First-principles data

crystal  symmetry  case  observed  functional  remark  result
ZrTa  No. 129  -  -  PET-OMAD-S (machine-learned potential)  -  lowest optical-branch frequency at the BZ center (negative for an imaginary mode) 97.40 cm⁻¹
YPdAg4  No. 216  -  -  DFT-PBEsol  -  average DOS within approximately ±0.2 eV of the Fermi level 0.614 states/eV per atom; shear modulus (VRH average) 39.18 GPa; Young's modulus (Voigt–Reuss–Hill average) 105.5 GPa; elastic stiffness coefficient c11 164.4 GPa; elastic stiffness coefficient c12 89.49 GPa; elastic stiffness coefficient c44 40.39 GPa
Sn2TiO4  No. 164  -  -  DFT (LDA)  -  harmonic mean of the directional hole effective masses 1.521 m_0
Ag4Ni  No. 12  -  -  DFT (LDA)  -  calculated energy gap 0.00 eV
AuGeAs  No. 160  -  -  OFR2  -  electron effective mass m* 0.18 m_0
LaTa2Ir2  No. 139  -  -  DFT-HSE06  -  calculated energy gap 0.00 eV
Sn3Te4  No. 166  -  -  rVV10  without LO-TO splitting  highest-frequency Γ mode without LO–TO splitting 146 cm⁻¹
cubic perovskite SrFeO3  Pm-3m  +1.5% uniaxial strain along [001]  SrFeO3 (Pm-3m): band gap 0.0 eV (film, ellipsometry)  DFT-r2SCAN  -  calculated energy gap 0.00 eV
SnSi2O6  No. 46  -  -  optB86b-vdW  doubtful: it includes the strain energy of another functional's geometry  energy of mixing ΔE_mix (reference states: SiO2 and SnO2, both in space group Ibam) 45.32 meV atom⁻¹
Ca5B3O9F  Cm  -1.5% uniaxial strain along [010]  -  DFT-PBEsol  -  strain energy E_s 1.101 meV atom⁻¹; axial stress under uniaxial loading (tensile positive) -1.878 GPa
YPd2Sn  No. 225  7.5 GPa  YPd2Sn (Fm-3m) at ambient pressure: electron–phonon coupling constant 0.7 (polycrystal, by McMillan's formula, inverted McMillan formula from Tc and the Debye temperature)  DFT-r2SCAN  -  lowest optical-branch frequency at the BZ center (negative for an imaginary mode) 80.00 cm⁻¹; electron-phonon coupling strength λ 1.103; electronic mean free path at T = 300 K 3.015 nm
BaAgGa3  No. 107  (001) in-plane biaxial strain of +2.4%, no out-of-plane cell relaxation  -  DFT-HSE06  -  lowest optical-branch frequency at the BZ center (negative for an imaginary mode) 62.54 cm⁻¹